{"formula": "monoclinic ordered SrAuIn0.5Ga2.5", "sg": "C2, #5", "xc": "PET-OMat-S (machine-learned potential)", "remark": "without LO-TO splitting", "highest phonon wavenumber at q = 0 (without LO–TO splitting) [cm-1]": 185}
{"formula": "monoclinic Hf5Se3S", "sg": "Cm, #8", "xc": "SCAN", "remark": "doubtful: it includes the strain energy of another functional's geometry", "formation energy from the elements [eV/atom]": -1.1}
{"formula": "monoclinic ordered Mo0.5W0.5Pt2", "sg": "C2/m, #12", "xc": "DFT-r2SCAN", "atomic volume [Å^3/atom]": 15}
{"formula": "monoclinic Na5NpO6", "sg": "C2/m, #12", "case": "+1.5% isotropic strain within the (100) plane", "xc": "DFT-r2SCAN", "εs": 13}
{"formula": "cubic Fe3As", "sg": "Pm-3m, #221", "xc": "SOGGA", "remark": "without LO-TO splitting", "highest phonon wavenumber at q = 0 (without LO–TO splitting) [cm-1]": 267}
{"formula": "rhombohedral Ti2CoNiSi2", "sg": "R3m, #160", "case": "(0001) biaxial strain, ε∥ = +3%, ε⊥ = 0", "xc": "r2SCAN+rVV10", "strain energy per atom [meV atom⁻¹]": 27.04, "⟨σ∥⟩ (tension positive) [GPa]": 9.343}
{"formula": "tetragonal CrPt", "sg": "P4/mmm, #123", "case": "-3% axial strain along [001] at fixed cross-section", "xc": "DFT-PBEsol", "net spin moment [μB/atom]": 0.0}
{"formula": "Ta4Ir", "sg": "I4/m", "xc": "HISS", "calculated energy band gap [eV]": 0.0}
{"formula": "cubic MnCo2Sn", "sg": "Fm-3m, #225", "xc": "OFR2", "density of states within about 0.2 eV of the Fermi energy [states/eV per atom]": 0.337, "mean Fermi velocity ⟨vF⟩ [10⁵ m/s]": 5.322, "degree of spin polarisation around EF [%]": 75.49, "max. atomic spin moment ms [Bohr magnetons]": 3.223, "experiment": "ordered moment 3.6 μB (L2_1, for Mn)"}
{"formula": "trigonal RaMgBiH", "sg": "P3m1, #156", "xc": "PET-MAD-S 1.6 (machine-learned potential)", "minimum optical phonon frequency ω_min at the Γ point (imaginary modes negative) [cm-1]": 54.73}
{"formula": "monoclinic C7H4Cl2O", "sg": "P21, #4", "case": "(001) biaxial strain, ε∥ = +3%, ε⊥ = 0", "xc": "HISS", "remark": "doubtful", "hole effective mass mh* harmonically averaged over directions [m0]": 3.285}
{"formula": "monoclinic Zn3SbI3", "sg": "Pm, #6", "xc": "optB88-vdW", "atomic volume [Å^3/atom]": 35}
{"formula": "Be4HgTe5", "sg": "I-4m2", "xc": "GFN1-xTB (tight binding)", "atomic volume [Å^3/atom]": 23}
{"formula": "monoclinic ordered Mg0.25Zn0.75Se", "sg": "Cm, #8", "case": "46% unlike-species pairs, Cm ordering", "xc": "DFT-HSE06", "energy relative to the Cm ordering with 42% unlike pairs [meV atom⁻¹]": -1.089}
{"formula": "ZnSiO3", "sg": "Pnma", "xc": "DFT-PBEsol", "formation energy from the elements [eV/atom]": -2.2, "experiment": "ZnSiO3 (phase not stated): formation enthalpy -1260 kJ/mol (298 K)"}
{"formula": "rhombohedral La2GeBr2", "sg": "R-3m, #166", "xc": "optB88-vdW", "Voigt–Reuss–Hill shear modulus [GPa]": 15.47, "Young's modulus (Voigt–Reuss–Hill average) [GPa]": 38.79, "elastic stiffness coefficient c11 [GPa]": 68.25, "elastic stiffness coefficient c12 [GPa]": 19.00, "elastic stiffness coefficient c13 [GPa]": 13.62}
{"formula": "theta-Al2O3", "sg": "C2/m", "case": "+3.6% uniaxial strain along [100]", "xc": "rigid-ion Morse (force field)", "atomic volume [Å^3/atom]": 9, "experiment": "unstrained Al2O3 (C2/m): volume 9.37 Å³/atom (diffraction)"}
{"formula": "rhombohedral CoPd2Ni4", "sg": "R3m, #160", "xc": "EAM (force field)", "Voigt–Reuss–Hill shear modulus [GPa]": 57.77, "Young's modulus (Voigt–Reuss–Hill average) [GPa]": 154.0, "elastic stiffness coefficient c11 [GPa]": 247.6, "elastic stiffness coefficient c12 [GPa]": 114.0, "elastic stiffness coefficient c13 [GPa]": 97.38, "elastic stiffness coefficient c33 [GPa]": 270.1}
{"formula": "Sn3Zn2CdSe3Te3", "sg": "P31m", "xc": "DFT-PBEsol", "atomic volume [Å^3/atom]": 29}
{"formula": "monoclinic Cu4CdAl", "sg": "C2/m, #12", "case": "using the Cu4ZnAl cell parameters", "xc": "PBEsol+D3(BJ)", "density of states within about 0.2 eV of the Fermi energy [states/eV per atom]": 0.264}
{"formula": "monoclinic Ag7Cu3", "sg": "C2/m, #12", "case": "P = 8 GPa", "xc": "DFT-HSE06", "density of states within about 0.2 eV of the Fermi energy [states/eV per atom]": 0.222}
{"formula": "monoclinic IrSnTe4", "sg": "P2/m, #10", "xc": "DFT-r2SCAN", "density of states within about 0.2 eV of the Fermi energy [states/eV per atom]": 0.345}
{"formula": "monoclinic C3H6N6O5", "sg": "P21/c, #14", "case": "P = 3 GPa", "xc": "DFT-r2SCAN", "calculated Eg^dir [eV]": 2.097}
{"formula": "C14H16Cl2N2O6", "sg": "P-1", "case": "at 0.5 GPa", "xc": "rVV10", "atomic volume [Å^3/atom]": 9, "experiment": "C14H16Cl2N2O6 (P-1) at ambient pressure: volume 9.91 Å³/atom (180 K, diffraction)"}
{"formula": "rhombohedral Al3B4N6As", "sg": "R3m, #160", "case": "+1.6% isotropic strain within the (0001) plane", "xc": "DFT-PBEsol", "reflectance R at λ = 589 nm [%]": 11.77, "refractive index at 589 nm": 2.036, "imaginary part of the refractive index at 589 nm": 0.116, "refractive index at 193 nm": 2.780, "imaginary part of the refractive index at 193 nm": 1.190}
{"formula": "cubic Mn6Ga2C", "sg": "Fm-3m, #225", "xc": "PET-OMat-S (machine-learned potential)", "minimum optical phonon frequency ω_min at the Γ point (imaginary modes negative) [cm-1]": 145.3}
{"formula": "Sr4Hf3RuO12", "sg": "P4/mmm", "case": "on the lattice of Ba4Hf3RuO12", "xc": "PBEsol+DMFT", "maximum dynamically screened moment of a d shell in the paramagnetic state [Bohr magnetons]": 1.575, "maximum equal-time d-shell moment [Bohr magnetons]": 1.998}
{"formula": "scheelite SrWO4", "case": "(110) biaxial strain, ε∥ = -3.6%, ε⊥ = 0", "xc": "DFT-HSE06", "average nearest-neighbor distance ⟨dNN⟩ [angstrom]": 1.900, "shortest Sr nearest-neighbour distance [angstrom]": 2.500, "distance from strontium to the furthest atom in its first coordination sphere [angstrom]": 2.601}
{"formula": "trigonal Ir7RhNi2", "sg": "P3m1, #156", "case": "+3% axial strain along [0001] at fixed cross-section", "xc": "DFT-PBEsol", "strain energy per atom [meV atom⁻¹]": 19.03, "uniaxial tensile stress (negative in compression) [GPa]": 14.43}
{"formula": "monoclinic TaNb2Mo2W6", "sg": "Cm, #8", "case": "-1% isotropic strain within the (100) plane", "xc": "HSE03", "density of states within about 0.4 eV of the Fermi energy [states/eV per atom]": 0.379}
{"formula": "Pd2B", "sg": "Pnnm", "case": "-2.4% uniaxial strain along [010]", "xc": "PET-OMat-S (machine-learned potential)", "strain energy per atom [meV atom⁻¹]": 2.009, "uniaxial tensile stress (negative in compression) [GPa]": -2.011}
{"formula": "tetragonal Tl2HfBr5I", "sg": "I4mm, #107", "xc": "TASK", "effective mass of electrons [m0]": 1.27}